Simulation summary

1. trigonal PbSiC2 (P3m1): PBE0 computed widest gap near the Fermi level 1.909 eV, computed gap between filled and empty levels 1.909 eV
2. monoclinic BiSb3SeTe5 (Cm): PBE+D3(BJ) computed gap between filled and empty levels 0.036 eV
3. vacancy-ordered double perovskite Cs2SnI6: PET-OMat-S (machine-learned potential) volume 48.7 Å³ per atom [expt.: volume = 43.67 Å³/atom (293 K, diffraction)]
4. trigonal HgZnSeTe (11-20) (P3m1), t_film = 8.6 Å: DFT-PBE (remark: doubtful: it includes the strain energy of another functional's geometry) surface energy 0.12 J/m²